Compound, Space group, Case, Functional, Remark, Result, measured
ZnGeIn4O8, #160, -, GGA-PBEsol, -, crystal density 6.523 g/cc; average nearest-neighbor distance ⟨d_NN⟩ 2.094 Å; lattice parameter a 6.461 Å; lattice constant c 15.32 Å; average nearest-neighbor distance at the 7-coordinate Zn site 2.735 Å, -
LiGdO2, #166, -, SevenNet-0 (machine-learned potential), -, lowest ω_opt(Γ) (< 0 if imaginary) 67.40 1/cm, -
α-V2O5, Pmmn, -1% biaxial strain in the (001) plane, PBE0, -, computed band gap E_g 4.28 eV, unstrained V2O5 (orthorhombic layered (Pmmn)): optical gap 2.24 eV (optical transmission)
HfV3N2, Amm2, on the lattice of HfZr3N2, HSE06 hybrid DFT, -, computed band gap E_g 0.00 eV, -
Ru3WTa, #63, -, r2SCAN meta-GGA, -, lowest ω_opt(Γ) (< 0 if imaginary) -62.86 1/cm, -
BeLiAs, #186, -, GGA-PBEsol, -, lowest ω_opt(Γ) (< 0 if imaginary) 138.7 1/cm, -
Bi3AuNi, #11, -, GGA-PBEsol, -, Debye temperature from elastic constants 142.4 K, -
TaNa3S2Se2, #42, -, PET-OMAD-S (machine-learned potential), -, formation enthalpy -1.03 eV per atom, -
HgGa3Ni2Co2, #69, -, rev-vdW-DF2, -, D(E) averaged from about 0.4 eV below to about 0.4 eV above E_F 0.627 states/eV per atom; spin polarization around the Fermi energy -11.14 %; maximum site-projected spin moment 0.696 Bohr magnetons, -
SnZr2S5Se, #156, under an applied pressure of 2 GPa, PET-OMAD-S+D3(BJ) (machine-learned potential), -, volume per atom 20.2 Å³/atom, -
Ba4O3, #215, -, GGA-PBEsol, doubtful: the gap is so narrow that the bands may be crossed or inverted, computed band gap E_g 0.12 eV, -
Mg6In2N, Fm-3m, -, r2SCAN meta-GGA, -, λ_e-ph 0.413; 300 K electron mean free path 9.568 nm, -
VZrSb, #139, -, MS1, -, formation enthalpy -0.57 eV per atom, -
CuPtLa2, #38, -, r2SCAN meta-GGA, -, volume per atom 25.3 Å³/atom, -
TiMgK2Te4, #121, -, vdW-DF2, -, volume per atom 36.6 Å³/atom, -
Pd2Si, I4/mmm, -, r2SCAN meta-GGA, -, D(E) averaged from about 0.4 eV below to about 0.4 eV above E_F 0.442 states/eV per atom; frequency of the highest optical mode at Γ in the computed cell 352.0 1/cm, -
Al2InP3, #71, -, r2SCAN meta-GGA, -, crystal density 4.093 g/cc; average nearest-neighbor distance ⟨d_NN⟩ 2.533 Å; lattice parameter a 3.659 Å; b 5.216 Å; lattice constant c 11.13 Å; average nearest-neighbor distance at the 6-coordinate In site 2.688 Å, -
Zn2KRbP2, #164, -, DFT-LDA, -, volume per atom 23.7 Å³/atom, -
CdLiNaO2, #12, -, HSEsol, -, effective mass of electrons 0.38 m0, -
Ti2RuZn, P4/mmm, -, GGA-PBEsol, without LO-TO splitting, highest optical phonon frequency at Γ 306 1/cm, -
Ga2ZnAu2, #164, -, HSE06 hybrid DFT, -, lowest ω_opt(Γ) (< 0 if imaginary) 49.00 1/cm, -
Ba6Sn2PbGe3, C2, -, PET-OMat-S (machine-learned potential), -, volume per atom 38.0 Å³/atom, -
Al2Ag2SeS3, #5, -, r2SCAN meta-GGA, -, lowest ω_opt(Γ) (< 0 if imaginary) 29.91 1/cm, -
In4GeS3, #139, under uniaxial strain of -1% in the [100] direction, DFT-LDA, -, D(E) averaged from about 0.2 eV below to about 0.2 eV above E_F 0.255 states/eV per atom, -